Simulation summary

Crystal & Space group & Method & Remark & Result & experimental value \\
\hline
epsilon-Ag3Sn & - & the RPA on formation and cohesion (on r2SCAN's orbitals) & from white Sn & ΔEf^RPA -0.04 eV per atom & formation enthalpy -16.7 kJ/mol (ε, 298 K, nominal composition Ag0.744Sn0.256, tin solution calorimetry) \\
LaSb2 & Cmce & the RPA on formation and cohesion (on r2SCAN's orbitals) & - & ΔEf^RPA -0.97 eV per atom & formation enthalpy -276 kJ/mol (300 K, direct-reaction isoperibol calorimetry) \\
CaTi2N3 & P-3m1 & the RPA on formation and cohesion (on r2SCAN's orbitals) & from hcp Ti & ΔEf^RPA -1.54 eV per atom & - \\
NaCuTe & P4/nmm & the RPA on formation and cohesion (on r2SCAN's orbitals) & - & ΔEf^RPA -0.66 eV per atom; RPA cohesive energy 2.82 eV per atom & - \\